DFT results

Calculations on Hg4PbSe4Te (Imm2) with r²SCAN+rVV10 yield an E_form of -0.2 eV atom⁻¹.

With PET-OMat-S (machine-learned potential), we obtain for KRbSe (P4/nmm) an E_form of -1.1 eV atom⁻¹.

Calculations on Br4In2Se (I4/mmm) with PBEsol yield an E_form of -0.5 eV atom⁻¹.

Calculations on COZr2 (P4mm) with HSE06 (remark: doubtful: it includes the strain energy of another functional's geometry) yield an E_form of -1.8 eV atom⁻¹.

Calculations on AlCu2Mo3 (P4/mmm) with HSE06 (remark: doubtful: it includes the strain energy of another functional's geometry) yield an E_form of 0.2 eV atom⁻¹.

Calculations on CsCdBiCl6 (P312) with HSE06 yield an E_form of -1.4 eV atom⁻¹.

Calculations on L10 PtV with r2SCAN yield an E_form of -0.6 eV atom⁻¹.

With PBEsol, we obtain for Ag3AuSe2 (R32) an E_form of 0.0 eV atom⁻¹. When Ag3AuSe2 (I4132) is measured, the formation enthalpy is -77 kJ/mol, or -0.133 eV per atom (at 298 K, by galvanic cell measurements).

Calculations on GeP2Pb (I-42d) with PBEsol yield an E_form of 0.1 eV atom⁻¹.

With LDA, we obtain for AgRhRu2 (Pmmm) an E_form of 0.4 eV atom⁻¹.

With LDA, we obtain for LiPtTaZn (F-43m) an E_form of -0.5 eV atom⁻¹.

Calculations on Gd2In3La (P4/mmm) with r2SCAN yield an E_form of -0.6 eV atom⁻¹.

Calculations on C2ClFLa2P4 (Pm) with r2SCAN yield an E_form of -1.0 eV atom⁻¹.

With r²SCAN+rVV10, we obtain for Lu2BiPO6 (R3m) an E_form of -2.7 eV atom⁻¹.

With PET-OMat-S (machine-learned potential), we obtain for Sc5Co4Fe (P4/mmm) an E_form of -0.3 eV atom⁻¹.

Calculations on Ca2H2Te (I4/mmm) with r²SCAN-L yield an E_form of -1.1 eV atom⁻¹.